Computed values

formula & symmetry & case & lab value & theory & remark & result \\
\hline
rocksalt TiN & No. 225 & -2% uniaxial strain along [001] & unstrained TiN (Fm-3m): volume 9.51 Å³/atom (diffraction) & MEAM (force field) & - & atomic volume 9.4 A^3/atom \\
Nb$_2$Mo$_2$CN$_3$ & No. 10 & - & - & WC & - & density of states within about 0.2 eV of the Fermi energy 0.283 states/eV per atom \\
MnFe$_2$Pd$_4$Pt$_5$ & No. 25 & +2% uniaxial strain along [010] & - & revPBE & - & density of states within about 0.4 eV of the Fermi energy 0.861 states/eV per atom; near-E$_F$ spin polarization -21.46 %; largest on-site spin moment 3.790 Bohr magnetons \\
CsRbScTlCl$_6$ & No. 216 & - & - & PBE0 & - & theoretical band gap 5.20 eV \\
ordered BiBr$_{1.5}$I$_{1.5}$ & - & two-dimensional structure, +4.8% uniaxial strain in its plane, at right angles to a shortest lattice vector & - & HSE06@PBE & doubtful & CBM depth below vacuum 3.97 eV \\
SrTiN$_2$ & No. 129 & at 20 GPa & - & SevenNet-l3i5 (machine-learned potential) & - & atomic volume 13.0 A^3/atom \\
fcc Co & - & +2.4% biaxial strain in the (001) plane, other dimensions held & - & EAM (force field) & - & strain energy E$_s$ 16.88 meV/atom; direction-averaged in-plane stress σ$_{ip}$ (positive for tension) 9.455 GPa \\
Zr$_7$NiSi$_8$ & No. 6 & - & - & PBEsol & - & formation energy from the elements -0.84 eV atom⁻¹ \\